We ran MACE-MPA-0 (machine-learned potential) on the (001) facet of NiAl2 intermetallic in Immm (film thickness 4.0 Å) and found that its γ_surf is 1.3 J m⁻². When fergusonite yttrium orthoniobate(010) in C2/c (film thickness 16.6 Å) is calculated with PET-OMAD-S+D3(BJ) (machine-learned potential), the γ_surf is 1.7 J m⁻². When a neutral Al-on-Ga antisite in GaAl2N3 in Cmc21 (24-atom cell) is calculated with GGA-PBE, the mean outward relaxation of the nearest neighbours around the defect is -0.050 Å and the maximum atomic displacement in the host lattice is 0.056 Å. When Hg6SSe2Te3 in P3m1 is calculated with r²SCAN, the a is 4.488 Å and the c is 21.99 Å. We ran GGA-PBE on BiGaTa2Se8 in P2 (remark: doubtful: it includes the strain energy of another functional's geometry) and found that its formation energy is -0.5 eV per atom. We ran BLYP+D3 on cesium tin lead iodide (Cs3Sn2PbI9) in P-3m1 and found that its effective mass of electrons is 0.13 m_e. When Mg3BN3 (magnesium boronitride) in P6_3/mmc is calculated with LDA, the theoretical maximum gap around the Fermi energy is 1.097 eV and the theoretical occupied-unoccupied gap is 1.097 eV. When the point defect Mg_Si (site 4 of 9) in ordered Ge0.1Si0.9 in R3m (1 of 36 replaced) is calculated with GGA-PBEsol (remark: doubtful), the substitution energy E_sub is 2.0 eV. When the (001) surface of CrSi in P213 (9.2 Å film) is calculated with GGA-PBE (remark: doubtful), the avg. NN distance rNN is 2.365 Å, the film thickness t from the outermost nuclear positions is 7.758 Å and the smallest interatomic separation is 2.326 Å. We ran r²SCAN on ordered ZrGe0.75Sn0.25 in P3m1 (biaxially strained by +2.4% in the ordered crystal's own (0001) plane) and found that its electronic DOS in a window of about ±0.4 eV centered on the Fermi energy is 0.662 states/eV per atom. We ran GGA-PBEsol on the (111) facet of CoAl3 intermetallic in Pm-3m (film thickness 13.0 Å) and found that its work function Φ is 4.3 eV. When CoNiCu2 intermetallic in Pmm2 is calculated with LDA, the electronic DOS in a window of about ±0.4 eV centered on the Fermi energy is 0.962 states/eV per atom, the spin polarisation near the Fermi level is -44.99 % and the maximum local spin moment is 1.615 μ_B. We ran PET-MAD-S 1.6 (machine-learned potential) on L12 ScIr3 and found that its formation energy is -0.7 eV per atom. When the neutral point defect O_i in 4H-carborundum in P6_3mc (-0.75% biaxial strain in the (0001) plane, 32-atom supercell) is calculated with HSE03, the theoretical maximum gap around the Fermi energy is 2.321 eV and the theoretical occupied-unoccupied gap is 2.321 eV. Measurements on undoped SiC (4H, P63mc) find a band gap of 3.2 eV (300 K). We ran GGA-PBE on the (100) facet of PtCu2 intermetallic in C2/m (film thickness 11.9 Å) and found that its work function Φ is 4.9 eV. When the point defect Ga_Ge (site 4 of 8) in Ge4 Si3 in Cm (1 of 24 replaced) is calculated with rVV10 (remark: doubtful: it includes the strain energy of another functional's geometry), the substitution energy E_sub is 0.3 eV. When a sheet of CdCl2 in R-3m (3 layers) is calculated with r²SCAN+D3(BJ), the cleavage energy Ecl is 0.2 J m⁻². We ran GGA-PBEsol on I substituting for Se (next to 3 Sn) in a sheet of TiSn2Se6 (1 in 18) (remark: doubtful) and found that its work function Φ is 5.6 eV. We ran GGA-PBE on the point defect Ta_Sc in NaMg4Sc intermetallic in F-43m (1 of 4 replaced) and found that its electronic DOS in a window of about ±0.4 eV centered on the Fermi energy is 0.747 states/eV per atom. When the neutral point defect V_Si (8-fold site) in barium magnesium silicide (BaMg4Si3) in P4/mmm (supercell size: 32 atoms, reference: pure elements) is calculated with GGA-PBE, the defect formation enthalpy ΔHf is 1.8 eV. We ran GGA-PBE on ordered Zr0.5Ti0.5WN(010) in Amm2 (film thickness 10.6 Å) (remark: doubtful: the cells may differ in a second way, such as a distortion that only some of them made, so their differences needn't come from the stated change) and found that its γ_surf is 2.2 J m⁻². When SiO2 (silicon dioxide) in I-4 is calculated with GGA-PBE, the a is 8.843 Å, the c is 5.086 Å, the ρ is 2.007 g/cm3, the avg. NN distance rNN is 1.624 Å and the smallest interatomic separation is 1.622 Å. Experimentally, SiO2 (α tridymite, C2/c) has a density of 2270 kg/m³. We ran GGA-PBE on Mg2 N6 Si3 Zn1 in P31m and found that its bulk modulus B is 153 GPa. When Pd2Ni5IrSi8 in Cm is calculated with GGA-PBEsol, the formation energy is -0.6 eV per atom. We ran SCAN on the (10-10) surface of WCu5 in P6322 (7.7 Å film) and found that its electronic DOS in a window of about ±0.2 eV centered on the Fermi energy is 0.700 states/eV per atom. When a 2D sheet of ordered InSe0.5S0.5 in P-3m1 (3L) is calculated with PBEsol+D3, the theoretical Eg is 1.0 eV. When GeSiO4 in Pmn21 is calculated with GGA-PBEsol, the formation energy is -2.3 eV per atom. When D023 zirconium trialuminide is calculated with r²SCAN, the electronic DOS in a window of about ±0.4 eV centered on the Fermi energy is 0.250 states/eV per atom. We ran PBE+D4 on AgAl intermetallic in P-6m2 (at a (0001) biaxial strain of -0.8%) and found that its electronic DOS in a window of about ±0.4 eV centered on the Fermi energy is 0.256 states/eV per atom. We ran HSE06 on a (100) film of CsHF2 (about 9 Å thick (on the ordered crystal's own axes), with Br for the outermost F) and found that its theoretical Eg is 5.3 eV. When CoAl4 intermetallic in R-3m is calculated with SevenNet-l3i5 (machine-learned potential), the mean atomic volume is 15 Å³/atom. When dhcp aluminium in P6_3/mmc is calculated with GGA-PBEsol, the mean atomic volume is 16 Å³/atom. In experiments on Al (Fm-3m), the volume is 16.60 Å³/atom (diffraction).